Computed values

formula; symmetry; system; functional; remark; V/N [Å³/atom]; measured
V4In3; P6/mmm; -; r2SCAN meta-GGA; "not the ground state; doubtful"; 17.4; -
ZrNb₅C₆; #123; -; DFT (PBEsol); -; 11.3; -
TaTi₅C₄Si₂; #156; -; r2SCAN meta-GGA; -; 12.1; -
Rb₂ScCl₅; #123; -; PET-OMat-S (machine-learned potential); -; 34.4; -
In₃GaBi₄; #215; -; PET-MAD-S 1.6 (machine-learned potential); -; 36.8; -
ZnPbP2; I-42d; +1% biaxial strain in the (001) plane; DFT (PBEsol); -; 23.7; -
HfZr₃N₄; #221; -; PET-OMat-S (machine-learned potential); -; 12.0; -
V2MoCr; Fm-3m; -; AM05; -; 13.0; -
BeHg₃S₄; #121; -; rVV10; -; 23.2; -
Cd₄ZnSeTe₄; #119; -2.25% (001) biaxial strain; PET-MAD-S 1.6 (machine-learned potential); -; 31.9; -
InSc₂Zr; #123; -; DFT (PBEsol); -; 22.3; -
MgBi₂O₆; #12; -; DFT-LDA; -; 13.5; -
MgHg₄Se₅; #82; -; HISS+SOC; -; 28.0; -
Cd₅SSe₄; #139; -; MACE-MPA-0 (machine-learned potential); -; 23.1; -
Y₂SSe₂; #71; -; DFT (PBEsol); -; 26.8; -
Ba₂ZrTiO₆; #225; uniaxially strained by -0.75% along [111]; TM; -; 13.7; -
Cd₂Zn₃S₃Se₂; #44; +1% (010) biaxial strain; r2SCAN meta-GGA; -; 23.3; -
Li₂CrOCl₅; #8; -; PET-OMat-S (machine-learned potential); -; 23.1; -
CaLaRuNi; #38; -; DFT (PBEsol); -; 22.3; -
LaNiBi; F-43m; -; DFT-LDA; -; 23.7; -
ScZrPSe; #160; -; LAK; -; 20.3; -
SrAl₂Te₄; #97; -; DFT (PBEsol); -; 32.0; -
K2Mg2AsP; P21/m; 2 + 2 superlattice; DFT (PBEsol); -; 25.5; -
YNi2Si2; I4/mmm; -; PET-OMAD-S (machine-learned potential); -; 14.6; volume = 14.97 Å³/atom (diffraction)
GeO₂; #72; -; HSE06 hybrid DFT; -; 15.3; GeO2 (P42/mnm): volume = 9.26 Å³/atom (diffraction)
FeSnSi; I4/mmm; -; HSE06 hybrid DFT; doubtful; 17.0; -
BaCuTe2; I-4m2; -; DFT (PBEsol); -; 29.0; -
Ca3Ag2Al; P4/mmm; -; MACE-MPA-0 (machine-learned potential); -; 25.7; -
BaMg₂PAs; #156; -; PET-OMat-S (machine-learned potential); -; 26.5; -
In₃Al₂P₂Sb₃; #160; -; r2SCAN meta-GGA; -; 28.9; -
Ga₂Al₂PSb₃; #8; -; DFT (PBEsol); -; 26.5; -
Cs₂AuCdI; #129; at p = 6 GPa; HSEsol+SOC; -; 31.6; -